evGW0@r2SCAN gives Sn3Si2GeN8 (space group Cm) (P = 10 GPa) a calculated band-gap energy of 2.62 eV. GGA-PBEsol predicts that potassium silver titanium sulfide (K2Ag2TiS4) (space group P1) has an energy per atom referenced to the C222-ordered phase with 100% unlike pairs of 111.4 meV/atom. r²SCAN predicts that Ti3SnO (space group Pm-3m) (remark: doubtful) has a ΔEf of -1.29 eV per atom. r²SCAN predicts that intermetallic ScPd2Ga4 (space group R-3m) (-1% axial strain in the [11-20] direction) has a c lattice constant of 21.48 Å, a density of 7.664 g/cc, a mean nearest-neighbour distance of 2.584 Å, a minimum first-shell distance around Ga of 2.549 Å, a maximum first-shell bond length around gallium of 3.008 Å and a mean transverse normal strain of 0.375 %. HSE06 gives SrPdCl6 (space group R-3) an incompressibility of 21 GPa. SevenNet-l3i5 (machine-learned potential) gives H-phase AlTi2C (+1% axial strain in the [0001] direction) an E(ε) − E(0) of 0.974 meV/atom and a uniaxial stress σ (positive in tension) of 2.187 GPa. GGA-PBEsol predicts that gallium aluminum arsenide (Ga2AlAs3) (space group Cmc21) (-1.5% axial strain in the [100] direction) has a volume of 22.8 Å3/atom. BEEF-vdW gives BiPOS2 (space group P4/nmm) (remark: doubtful: the gap is so narrow that the bands may be inverted) a conduction-band effective mass of 0.08 m_0. rVV10 predicts that C10H6I6N2O2 (space group P-1) has a vt (polycrystal) of 1.249 km s⁻¹ and a ΘD (elastic) of 158.6 K. TM gives intermetallic Ni2AgCuIn2 (space group P-6m2) a D(E) averaged from about 0.2 eV below to about 0.2 eV above EF of 0.493 states/eV per atom. HSE06 predicts that Sc2CoIn (space group P4/mmm) has a calculated band-gap energy of 0.00 eV. HSE06 gives Cu2NiSnO4 (space group P2/m) (spins up-up-down-down) a largest single-site spin moment (m_max) of 1.701 Bohr magnetons and a relative energy E_rel (ferromagnetic start = 0) of -1.510 meV per Ni atom. HSE12s gives intermetallic Co2CuSn4 (space group C2/m) a D(E) averaged from about 0.2 eV below to about 0.2 eV above EF of 0.489 states/eV per atom. Experimentally, Se (P3221) at ambient pressure has a smallest direct gap of 1.95 eV (at an unstated temperature). PBEsol+D3 gives Se (selenium) (space group C2/c) (P = 2 GPa) a calculated minimum direct band gap of 0.272 eV. HSEsol gives NbS (niobium monosulfide) (space group I41md) (remark: doubtful: it includes the strain energy of another functional's geometry) an energy relative to the NiAs-type phase of -1.23 meV/atom. r²SCAN gives Fr4Mg2TeSe3 (space group Cm) a density of 5.257 g/cc, a mean nearest-neighbour distance of 3.077 Å, a lattice parameter a of 16.46 Å, a b-axis length of 6.953 Å, a c lattice constant of 7.944 Å and a lattice angle β of the conventional cell of 114.9 °.